Simulation summary

r2SCAN meta-GGA run on cubic Zr4AlN3 (zirconium aluminum nitride) (space group Pm-3m, cubic) finished: calculated band gap E_g = 0.00 eV
HSE06 hybrid DFT run on Cu2SnO2 (space group C2/c) finished: calculated E_g^dir = 1.931 eV
HSE12s run on tetragonal Li2Cu intermetallic (space group I4/mmm, tetragonal) (remark: without LO-TO splitting) finished: highest Γ-point phonon frequency = 328 cm-1
HSE06 hybrid DFT run on tetragonal ordered AgGa0.5Al0.5S2 (space group I-4, tetragonal) finished: calculated band gap E_g = 2.71 eV
DFT (PBEsol) run on cubic YCo4Ga intermetallic (space group F-43m, cubic), -3% strain along [001], no Poisson relaxation finished: net magnetic moment μ = 0.62 μ_B/atom; vs measured: unstrained YCo4Ga (alloy, P6/mmm): saturation moment per atom 0.7167 μB (4 K, magnetisation to 9 T)
DFT (PBEsol) run on trigonal SrMgZn2Si2 (strontium magnesium zinc silicide) (space group P-3m1, trigonal) finished: average volume per atom = 19.5 Å^3/atom
OFR2 run on Hf2NbIn (space group P4/mmm) finished: electronic density of states near the Fermi level (within about 0.2 eV) = 0.924 states/eV per atom
BLYP run on rhombohedral In4C3 (indium carbide) (space group R-3m, rhombohedral) finished: electronic density of states near the Fermi level (within about 0.2 eV) = 0.083 states/eV per atom
PET-OMAD-S (machine-learned potential) run on orthorhombic HgCu2GeSe2Te2 (space group Fmm2, orthorhombic), +1.6% biaxial (010) strain at constant perpendicular cell length finished: frequency of the lowest Γ-point optical mode (negative values denote imaginary frequencies) = 30.13 cm-1
HSE12+SOC run on purple plague (Al2Au) finished: electronic density of states near the Fermi level (within about 0.2 eV) = 0.246 states/eV per atom, average Fermi velocity = 12.16 10⁵ m/s
rVV10 run on rhombohedral Zn4SnSe4Te (space group R3m, rhombohedral) finished: calculated band gap E_g = 0.40 eV
DFT-LDA run on tetragonal ordered Cs0.5Rb1.5S (space group P-4m2, tetragonal) finished: hole effective mass (harmonic mean over directions) = 2.171 m₀